DFT results

## Zr4TiC5 (space group I4/mmm), (001) surface, 11.5 Å film
DFT-PBEsol results
calculated VBM–CBM gap: 0.00 eV

## Mn3Nb2Si (space group #194)
DFT (LDA) results
DOS within ~0.4 eV of EF: 1.174 states/eV per atom
spin polarization near the Fermi level: 38.49 %
maximum local spin moment: 0.931 Bohr magnetons

## (11-20) C2InNb4P surface (space group #187), thickness t = 8.0 Å
DFT-PBEsol results
work function Φ: 3.82 eV

## F6MoSr (space group #5)
DFT (r2SCAN) results
net magnetic moment μ: 0.25 μB/atom

## (110) CaSnSr surface (space group #216), thickness t = 16.3 Å
PET-OMAD-S (machine-learned potential) results
γ_surf: 0.55 J/m²

## Ca2MgZn4Ge3 (space group P-4m2)
hybrid DFT (HSE06) results
DOS within ~0.4 eV of EF: 0.171 states/eV per atom

## AgBiSe3Sr (space group #11)
PET-MAD-S 1.6 (machine-learned potential) results
enthalpy of formation: -0.98 eV atom⁻¹

## Ru (ruthenium), substitutional Y dopant, 1 in every 36 substituted
DFT (r2SCAN) results
DOS within ~0.4 eV of EF: 0.834 states/eV per atom

## Zn3PbS4 (space group Pm-3m)
SevenNet-l3i5 (machine-learned potential) results
bulk modulus B0: 75 GPa

## MoNb2Zn (space group #123)
DFT (r2SCAN) results
DOS within ~0.2 eV of EF: 0.454 states/eV per atom
mean Fermi speed: 4.341 10⁵ m/s

## (11-20) GeNiSr2 surface (space group #160), thickness t = 10.5 Å
DFT-PBEsol results
γ_surf: 0.74 J/m²

## HfTiSe3Te (space group P3m1), I substituting for Te, 1 in 4
DFT (LDA) results
DOS within ~0.4 eV of EF: 0.464 states/eV per atom

## AlCoTiV (space group #216)
r2SCAN+rVV10 results
mh* (harmonic average over directions): 0.624 mₑ
maximum local spin moment: 2.375 Bohr magnetons

## Sb2ScY (space group #164)
MACE-MPA-0 (machine-learned potential) results
C44: 44.86 GPa
νH: 0.243
polycrystalline longitudinal sound velocity: 4.297 km/s
polycrystalline transverse sound velocity: 2.505 km/s
Debye temperature from elastic wave velocities: 270.4 K

## Lu2Si2O7 (space group P21/c), (010) surface, 10.6 Å film
DFT-PBEsol results
CBM depth below vacuum: 2.75 eV

## RhTi, slab cut parallel to the (001) plane, ~8 Å thick, outermost Rh replaced by Ni
DFT (r2SCAN) results
DOS within ~0.2 eV of EF: 0.820 states/eV per atom

## (11-20) BaPtSrZn surface (space group #160), thickness t = 4.4 Å
DFT (r2SCAN) results
nearest-neighbor distance averaged over all atoms: 2.741 Å
vertical distance between the film's topmost and bottommost nuclei: 3.081 Å
minimum atomic pair distance r_min: 2.476 Å

## Ni3Au2In2 (space group R-3m), Ga substituting for In, 12.5% Ga
SOGGA results
DOS within ~0.4 eV of EF: 0.588 states/eV per atom

## V5Si3 (space group P63/mcm), Ti substituting for V (15-fold site), 1 in 20
r2SCAN+rVV10 results
remark: doubtful: the cells may be in different spin or electronic states, so their differences needn't come from the stated change
spin polarization near the Fermi level: -1.28 %
net spin magnetic moment per cell: 0.358 Bohr magnetons
maximum local spin moment: 0.958 Bohr magnetons

## stannite-type Cu2HgSiTe4, Ta atom occupying a Hg lattice site, 1 in every 5 substituted
hybrid DFT (HSE06) results
remark: doubtful: a missing or small moment may come from starting with too little spin, or none
net spin magnetic moment per cell: 1 Bohr magnetons
maximum local spin moment: 1.014 Bohr magnetons

## Ca2SiO4 (dicalcium silicate) (space group #15), (001) face, thickness t = 8.9 Å
HISS results
CBM depth below vacuum: 1.94 eV

## C2Mo3N2Ti (space group #156), B atom occupying a C lattice site (next to 3 Mo and 3 Ti), 1 in every 8 substituted
PBEsol+DMFT results
highest long-lived on-site d-electron moment in the paramagnetic (PM) phase: 0.209 Bohr magnetons
highest instantaneous on-site magnetic moment of the d electrons: 1.737 Bohr magnetons

## Al2Co7NiSc2 (space group #6), long dopant–dopant distance
DFT-PBEsol results
DOS within ~0.4 eV of EF: 1.164 states/eV per atom
spin polarization near the Fermi level: -37.58 %
net spin magnetic moment per cell: 10.74 Bohr magnetons
maximum local spin moment: 0.951 Bohr magnetons
pair interaction energy (negative = attractive): -0.025 eV

## Ba5Ag3 (space group P63/mcm), Ca substituting for Ba (14-fold site), 1 in 20
AM05 results
DOS within ~0.4 eV of EF: 0.871 states/eV per atom

## In4IrRh2 (space group #166)
DFT (r2SCAN) results
volume per atom: 18.4 Å^3/atom

## C2N2S4Sc3Y5 (space group #8)
DFT (LDA) results
remark: doubtful: it includes the strain energy of another functional's geometry
enthalpy of formation: -1.85 eV atom⁻¹

## MnNiZn6 (space group P4/mmm), Co substituting for Ni, 1 in 4
r2SCAN+rVV10 results
DOS within ~0.4 eV of EF: 0.340 states/eV per atom
spin polarization near the Fermi level: -14.54 %
maximum local spin moment: 3.599 Bohr magnetons

## NaTl2MnCl6 (space group I4/m), neutral Cl vacancy (next to 1 Mn), 30-atom cell
r2SCAN50 results
remark: doubtful
calculated largest eigenvalue gap in the neighborhood of the Fermi level: 3.815 eV

## (110) AlGaGe surface (space group #216), thickness t = 11.0 Å
DFT (r2SCAN) results
nearest-neighbor distance averaged over all atoms: 2.660 Å
vertical distance between the film's topmost and bottommost nuclei: 9.122 Å
minimum atomic pair distance r_min: 2.633 Å

## cubic magnesium peroxide
GW (G0W0@r2SCAN) results
calculated largest eigenvalue gap in the neighborhood of the Fermi level: 7.958 eV
calculated HOMO-LUMO gap: 7.958 eV
expt.: MgO2 (Pa-3): optical gap = 4.41 eV (nanostructure, UV-Vis absorption)

## N5V2W3 (space group #8)
hybrid DFT (HSE06) results
DOS within ~0.4 eV of EF: 0.409 states/eV per atom

## (010) ordered Mg0.5Cd0.5Se surface (space group #8), thickness t = 10.6 Å
DFT (r2SCAN) results
γ_surf: 0.46 J/m²